Simulation summary

crystal  space group  case  theory  atomic volume [Å^3/atom]  lab value
MgCd2Te3  P3m1  -  DFT-PBEsol  33.9  -
PdCuIn4  I422  -  DFT-PBE  20.6  -
T′-La2PdO4  I4/mmm  -  DFT-PBEsol  14.3  volume 14.82 Å³/atom (diffraction)
Au3Hg2  C2/m, #12  -  DFT-PBEsol  18.5  -
ordered Sn0.1Ge0.9  Imm2, #44  -  DFT-PBEsol  24.6  -
YInN2  P4/mmm, #123  (001) biaxial strain, ε = -1%  DFT-PBEsol  13.4  -
CuGeAs  F-43m, #216  -  MACE-MPA-0 (machine-learned potential)  18.5  -
PdNi6Al  P4/mmm, #123  -  PET-OMat-S (machine-learned potential)  11.6  -